Compound  Symmetry  Case  Method  Remark  Result  experimental value
Zr3TiN4  R-3m  -  r2SCAN  -  transparency bandwidth above the lowest plasmon energy 0.00 eV; width of the spectral range with hyperbolic behavior 0.00 eV; CIE 1976 a,b chroma 17; perceptual lightness L* 94; CIE a* -3; CIELAB b* 17  -
cubic Zr2MoIn  #225  spin-orbit: if heavy  r2SCAN  -  300 K resistivity of 8-nm-wide square nanowires from r2SCAN, corrected for spin-orbit interaction where applicable 58.6 μΩ cm  -
monoclinic Cd2Mn3O8  #12  -  a learned potential, at 300 K with vibrations, on a structure that the potential relaxed and DFT didn't  -  V(300 K) from an ML potential including phonons 11.25 Å^3/atom  volume 11.22 Å³/atom (diffraction)
cubic PdGa2  #225  (311) facet  r2SCAN  -  electron work function 4.21 eV  -
triclinic Li4BiFeTe2O12  #1  -  r2SCAN  -  calculated energy band gap 1.19 eV  -
Cd2ZnTe2Se  Cmc21  -  r2SCAN  -  density ρ 5.66 g/cm³; signed distance to the hull of all other phases (positive above) 32 meV per atom; cohesive energy of the solid 2.41 eV/atom  -
rhombohedral ScAlCO  #166  temperature: 300, grain: 20  r2SCAN  -  c-axis phonon thermal conductivity κph at T = 300 K (Boltzmann transport equation, r²SCAN meta-GGA) 16.88 W/(m K)  -
orthorhombic Pd2Cu5Ga  #55  (041) facet  r2SCAN  -  electron work function 4.80 eV  -
ε-InSe  -  -  AMSET without the carriers' screening of phonons (r²SCAN's bands fitted to HSE06's, with spin-orbit coupling)  -  AMSET hole drift mobility at T = 600 K 37 cm² V⁻¹ s⁻¹; maximum p-type power factor at 600 K from AMSET 7.3 μW/(cm K²); Seebeck coefficient calculated with AMSET at 600 K and a hole concentration of 10¹⁹ cm⁻³ 319 μV/K; maximum p-type thermoelectric figure of merit at 600 K (assumed κL) 0.36; μh (AMSET, 600 K, second-best axis) 10 cm² V⁻¹ s⁻¹; Fröhlich scattering rate for holes in the pristine material at 600 K 115.0 per ps  -
trigonal Sc2S  #164  -  r2SCAN  -  heat of formation -1.40 eV/atom  -
chalcopyrite ZnSnP2  #122  (001) facet  r2SCAN  -  γ_surf 0.86 J/m²  -
orthorhombic Ba2CdAsP  #36  -  HSEsol  -  heat of formation -1.07 eV/atom  -
monoclinic Ca2VO3  #12  temperature: 300, grain: 20  r²SCAN+U  without scattering by spins  phonon thermal conductivity κph in the direction where it is highest, from the Boltzmann equation with r2SCAN+U at 300 K 21.58 W/(m K); average lattice thermal conductivity of the isotopically pure crystal at 300 K (BTE, r2SCAN+U) 20.62 W/(m K); lattice thermal conductivity along the a axis at 300 K from the Boltzmann transport equation with r2SCAN+U 21.50 W/(m K); r2SCAN+U phonon thermal conductivity in the b direction at 300 K from the Boltzmann transport equation 19.78 W/(m K); r²SCAN+U Boltzmann transport lattice thermal conductivity κ_lat along [001] at 300 K 20.13 W/(m K)  -
orthorhombic ErIrGe2  #71  -  r2SCAN  4f levels left out  calculated energy band gap 0.00 eV  -
tetragonal TlInTe2  -  -  r2SCAN  -  r2SCAN-calculated ε_inf 10.58  -
monoclinic KSbB2O6  #9  -  r2SCAN  -  heat of formation -2.21 eV/atom  -